Within HSE06, CoNiPd2 [P-6m2] is found to have an atomic volume of 13.9 A^3/atom.

Within MACE-MPA-0 (machine-learned potential), Pd₃Co₃Ni [I4mm] is found to have an atomic volume of 13.0 A^3/atom.

Pt₇Sn [Fm3̄m] was studied in GFN1-xTB (tight binding), where its atomic volume equals 16.7 A^3/atom.

Within r2SCAN, Ca2Ta2O7 [Fd-3m] (-1% biaxial strain in the (001) plane) is found to have an atomic volume of 12.8 A^3/atom. As measured, unstrained Ca2Ta2O7 (Fd-3m) has a volume of 12.67 Å³/atom (diffraction).